We ran HSE06 on the molybdenum tungsten oxide MoW$_{3}$O$_{12}$ in Pm, #6 (under biaxial strain of +1.6% in the (001) plane) and found that its lattice constant a is 3.985 Å, its lattice constant b is 7.509 Å, its lattice constant c is 7.579 Å, its density is 6.147 g/cm³, its mean distance to the nearest neighbour is 1.782 Å and its strain normal to the (001) plane is -1.323 %.

When hexagonal Sb$_{2}$Te is calculated with r2SCAN+D3(BJ), the lattice constant a is 4.307 Å, the lattice constant c is 17.77 Å, the density is 6.478 g/cm³, the mean distance to the nearest neighbour is 2.981 Å, the shortest distance from Te to its first shell of neighbours is 3.004 Å and the longest distance from Te to its first shell of neighbours is 3.165 Å. Experimentally, it has a = 4.272, c = 17.633 Å.

When the Ca-Rh-Tl-Pb compound CaRh$_{2}$TlPb in I4mm, #107 (pressure: 5 GPa) is calculated with r2SCAN, the lattice constant a is 4.284 Å, the lattice constant c is 11.75 Å, the density is 10.13 g/cm³, the mean distance to the nearest neighbour is 2.752 Å and the mean distance from the Pb site to its 4 nearest neighbours is 2.608 Å.

When the Nb-Mo-Pt-Cu compound NbMo$_{4}$Pt$_{2}$Cu in P-4m2, #115 is calculated with r2SCAN, the lattice constant a is 4.943 Å, the lattice constant c is 5.031 Å, the density is 12.57 g/cm³ and the mean distance to the nearest neighbour is 2.524 Å.

We ran HSE06 on BaZnO$_{2}$ (barium zincate) in P3$_{1}$21, #152 (-3% [1-100] uniaxial strain) and found that its lattice constant a is 5.772 Å, its lattice constant c is 6.792 Å, its density is 5.847 g/cm³, its mean distance to the nearest neighbour is 2.097 Å, its shortest distance from Zn to its first shell of neighbours is 1.919 Å and its longest distance from Zn to its first shell of neighbours is 2.045 Å. In experiments on unstrained BaZnO2 (hexagonal, distorted low-quartz type, P3121), a = 5.927 Å.

When CdAs$_{2}$ (cadmium diarsenide) in I4$_{1}$22, #98 is calculated with r2SCAN, the lattice constant a is 8.056 Å, the lattice constant c is 4.707 Å, the density is 5.702 g/cm³, the mean distance to the nearest neighbour is 2.537 Å and the mean distance from As to its 4 nearest neighbours is 2.584 Å. In the lab, it shows a = 7.95, c = 4.67 Å (powder, X-ray diffraction) and a density of 5.8 g/cm³ (directly measured).

We ran r2SCAN on antiperovskite potassium auride oxide and found that its lattice constant a is 5.229 Å, its density is 3.837 g/cm³ and its mean distance to the nearest neighbour is 2.831 Å. Experimentally, K3AuO (Pm-3m) has a = 5.24 Å (X-ray diffraction).

We ran r2SCAN on Ag4Zn2Si2Se3S5 in P1 (+3% uniaxial strain along [100]) and found that its lattice constant a is 6.698 Å, its lattice constant b is 6.677 Å, its lattice constant c is 7.974 Å, its density is 4.730 g/cm³, its mean distance to the nearest neighbour is 2.297 Å and its shortest distance from Ag to its first shell of neighbours is 2.531 Å.

We ran r2SCAN on Si$_{2}$CGe in I-42d, #122 and found that its lattice constant a is 4.971 Å, its lattice constant c is 9.643 Å, its density is 3.925 g/cm³ and its mean distance to the nearest neighbour is 2.049 Å.

We ran r2SCAN+D3(BJ) on CO2 in Pnma (at 1 GPa) and found that its lattice constant a is 8.816 Å, its lattice constant b is 4.958 Å, its lattice constant c is 3.542 Å, its density is 1.889 g/cm³, its mean distance to the nearest neighbour is 1.160 Å and its shortest distance from O to its first shell of neighbours is 1.160 Å. As measured, CO2 (solid, Pa-3) at ambient pressure has a density of 1.607 g/cm³ (163 K).

When MgZrTeO$_{6}$ in P312, #149 is calculated with HSE06, the lattice constant a is 5.258 Å, the lattice constant c is 4.533 Å, the density is 5.188 g/cm³, the mean distance to the nearest neighbour is 1.974 Å, the shortest distance from Mg to its first shell of neighbours is 2.213 Å and the longest distance from Mg to its first shell of neighbours is 2.213 Å.

When Y8Si5C in I-4 is calculated with r2SCAN, the lattice constant a is 8.583 Å, the lattice constant c is 8.860 Å, the density is 4.395 g/cm³, the mean distance to the nearest neighbour is 2.735 Å, the shortest distance from Y to its first shell of neighbours is 2.558 Å and the longest distance from Y to its first shell of neighbours is 3.628 Å.

We ran r2SCAN on In$_{6}$NP$_{4}$As in R3, #146 (under biaxial strain of -1% in the (0001) plane) and found that its lattice constant a is 6.996 Å, its lattice constant c is 20.16 Å, its density is 5.258 g/cm³, its mean distance to the nearest neighbour is 2.392 Å, its shortest distance from P to its first shell of neighbours is 2.500 Å and its longest distance from P to its first shell of neighbours is 2.571 Å.

We ran HSE06 on chalcopyrite ZnSnP2 in I-42d (-0.8% uniaxial strain along [001]) and found that its lattice constant a is 5.684 Å, its lattice constant c is 11.26 Å, its density is 4.494 g/cm³, its mean distance to the nearest neighbour is 2.426 Å, its shortest distance from Zn to its first shell of neighbours is 2.397 Å and its longest distance from Zn to its first shell of neighbours is 2.397 Å. As measured, unstrained ZnSnP2 (I-42d) has a = 5.65, c = 11.3 Å. As measured, unstrained ZnSnP2 (chalcopyrite, I-42d) has a density of 4.53 g/cm³ (from lattice constants).

We ran r2SCAN on CuPt4 in I4/m (+0.8% biaxial strain in the (001) plane) and found that its lattice constant a is 6.181 Å, its lattice constant c is 3.842 Å, its density is 19.09 g/cm³, its mean distance to the nearest neighbour is 2.701 Å, its shortest distance from Cu to its first shell of neighbours is 2.737 Å and its longest distance from Cu to its first shell of neighbours is 2.744 Å.

We ran r2SCAN on Mg3Zn5S5Se3 in P3m1 and found that its lattice constant a is 3.957 Å, its lattice constant c is 25.85 Å, its density is 3.775 g/cm³ and its mean distance to the nearest neighbour is 2.402 Å.